Formula & Space group & System & experiment & Theory & Remark & Result \\
\hline
InGaAlN$_3$ & Cm & - & - & PBEsol & doubtful & mean clamped-ion dielectric constant 6.209; average lattice thermal conductivity at 300 K 69.77 W/mK; isotopically pure lattice thermal conductivity κ$_{pure}$ at 300 K, averaged over x, y and z 71.39 W/mK; n$_{avg}$ (long-wavelength limit, mean over directions) 2.492 \\
Ta5W & Cmmm & - & - & r2SCAN+SOC & - & D(E) averaged from about 0.4 eV below to about 0.4 eV above E$_F$ 1.089 states/eV per atom \\
K$_2$Li$_2$ThO$_4$ & C2/m & -1.5% biaxial strain in the (001) plane & - & r2SCAN & - & static k value 10.0 \\
ZnGa2O4 & Cmcm & - & - & PBEsol & - & volume 9.5 A^3/atom \\
InSbTeO$_6$ & P312 & - & - & r2SCAN & without LO-TO splitting & highest Γ-point phonon frequency 665 cm^-1 \\
TiFeNiSi$_2$ & I-4m2 & - & - & HSE06 & - & volume 12.6 A^3/atom \\
TaW2MoSi8 & Pmmm & - & - & PBEsol & - & softest optical mode frequency at q = 0 (negative if unstable) 143.9 cm^-1; electron-phonon coupling strength λ 0.224; electron MFP at 300 K 11.31 nm \\
BaAg$_2$SnO$_4$ & I222 & - & - & HSE06 & - & bulk modulus 67 GPa \\
Mg2CdZn2S5 & I-4m2 & - & - & PBEsol & - & volume 21.6 A^3/atom \\
HfTa$_2$Pt$_2$S$_{10}$ & C2/m & -1.5% biaxial strain in the (100) plane & - & r2SCAN+D3(BJ) & - & volume 19.8 A^3/atom \\
Mn$_2$Fe$_4$Al$_3$Sn$_3$ & Imm2 & - & - & HSE06 & - & magnetic moment 1.38 μB per atom \\
CsRbK2OI2 & I4mm & - & - & LDA & - & harmonic mean of the directional hole effective masses 1.514 m0; VRH shear modulus G 6.17 GPa; modulus of elasticity (Hill average) 16.61 GPa; elastic stiffness coefficient c$_{11}$ 36.45 GPa; elastic stiffness coefficient c$_{12}$ 14.61 GPa \\
Ru$_2$CoAl$_4$ & R-3m & - & - & SOGGA & - & volume 14.0 A^3/atom \\
TaFeNiAl & F-43m & - & - & r2SCAN & - & softest optical mode frequency at q = 0 (negative if unstable) 199.1 cm^-1 \\
Cd$_3$Zn$_3$Se$_2$Te$_4$ & Cm & - & - & Stillinger-Weber (force field) & - & VRH shear modulus G 24.86 GPa; modulus of elasticity (Hill average) 64.92 GPa; Hill-averaged Poisson ratio 0.306; aggregate compressional wave velocity V$_P$ 3.934 km/s; transverse wave speed c$_T$ in a polycrystalline solid 2.081 km/s; Debye temperature from elastic constants 225.5 K \\
SnI2 & P3m1 & +3.38% shear strain between [0001] and [1-100] & SnI2 (layered 2H-PbI2 type (1T) monolayer, P-3m1): band gap 2.94 eV (monolayer, film, scanning tunnelling spectroscopy) & HSE06 & - & calculated direct gap E$_g$,dir 2.322 eV \\
KNa$_2$CaH$_5$ & Immm & - & - & AM05 & doubtful & harmonic mean of the directional hole effective masses 1.488 m0 \\
CaSnPbTe3 & Imm2 & - & - & PBEsol & - & bulk modulus 44 GPa \\
V$_3$Mo$_2$ & R-3m & -2.25% uniaxial strain along [0001] & - & r2SCAN & - & softest optical mode frequency at q = 0 (negative if unstable) 209.5 cm^-1 \\
SrCd2InSn & Fmm2 & - & - & r2SCAN & - & volume 27.7 A^3/atom \\
Al$_4$NAs$_2$P & R3m & - & - & HSE12s & - & bulk modulus 95 GPa \\
BeGaAlSe$_4$ & I-4 & +0.8% biaxial strain in the (001) plane & - & HSE06 & - & softest optical mode frequency at q = 0 (negative if unstable) 96.14 cm^-1 \\
CsScO2 & P63/mmc & - & - & WC & - & electron band mass 0.44 m0 \\
BaNiSi$_2$ & R3m & - & - & r2SCAN+rVV10 & - & calculated energy band gap 0.00 eV \\